Calculated properties

Q: What does GGA-PBEsol give for the (100) face of orthorhombic AgPSe (space group Pnma) (12.3 Å slab)?
A: The surface energy is 0.23 J/m2.

Q: What does r²SCAN give for the (101) face of tetragonal Sc5Ru4Pt (space group P4/mmm) (12.5 Å slab)?
A: The surface energy is 2.29 J/m2.

Task: estimate the r²SCAN result for orthorhombic magnesium orthosilicate (Mg2SiO4) (space group Fddd).
Answer: volume 10.4 Å³/atom
In experiments on Mg2SiO4 (Pnma), the volume is 10.34 Å³/atom (diffraction).

Task: estimate the HISS result for the (10-11) surface of MgRh2Bi4 (space group R-3m) (11.6 Å film).
Answer: theoretical band gap 0.00 eV

Task: estimate the optPBE-vdW result for the point defect Hf_Nb (site 2 of 2) in β-bismuth niobate (1/4 substitution) (remark: doubtful: the moment doesn't fit the electron count, so bands are partly filled on this k-mesh).
Answer: net spin moment of the cell 0.833 μB and largest spin moment on one atom 0.126 μB

Task: estimate the LDA result for a sheet of tetragonal H4NI (space group P4/nmm) (2 layers thick).
Answer: ionization potential 6.91 eV

Task: estimate the MEAM (force field) result for triclinic CoAl6 (space group P-1).
Answer: volume 15.2 Å³/atom

Task: estimate the HSE03 result for hexagonal RhNiP (space group P-62m).
Answer: density of states within about 0.2 eV of the Fermi level 0.317 states/eV per atom

Q: What does HISS give for the (11-20) face of hexagonal HfTiPd4Al2 (space group P-6m2) (4.2 Å slab) (remark: doubtful: it includes the strain energy of another functional's geometry)?
A: The surface energy is 1.87 J/m2.

Task: estimate the PBEsol+DMFT result for the point defect O_F (next to 1 As) in monoclinic CuAsF5 (space group C2/c) (1/20 substitution) (remark: not the ground state).
Answer: largest lasting moment of a d shell in the paramagnet 1.013 μB and largest instantaneous moment of a d shell 1.113 μB

Task: estimate the r²SCAN+D4 result for the point defect V_Ga⁰ (site 3 of 5) in monoclinic InGa5PAs5 (space group Pm) (pure-element reservoirs, 24-atom supercell) (remark: doubtful).
Answer: formation energy 3.80 eV

Q: What does GGA-PBEsol give for the point defect V_Mn⁰ (site 2 of 5) in tetragonal Mn14FeCo (space group P4/mmm) (calculated in a cell of 32 atoms) (remark: doubtful: two programs disagree under PBEsol)?
A: The density of states within about 0.4 eV of the Fermi level is 1.296 states/eV per atom, the spin polarisation near the Fermi level is 2.33 %, the net spin moment of the cell is 4.832 μB and the largest spin moment on one atom is 1.681 μB.

Task: estimate the LDA result for a neutral H interstitial in SnGe3Te4 (space group Pm) (32-atom cell, from the pure elements) (remark: doubtful: it includes the strain energy of another functional's geometry).
Answer: formation energy 0.75 eV

Q: What does mBJ give for YScTa2O8 (space group P2)?
A: The median energy of the optical transitions is 9.471 eV.

Task: estimate the rigid-ion Morse (force field) result for the (001) face of tetragonal lithium oxide (Li2O) (space group P4_2/mnm) (10.7 Å slab).
Answer: surface energy 1.04 J/m2

Q: What does r²SCAN give for orthorhombic La3Cu4Al2In2 (space group Fmm2)?
A: The density of states within about 0.4 eV of the Fermi level is 0.424 states/eV per atom.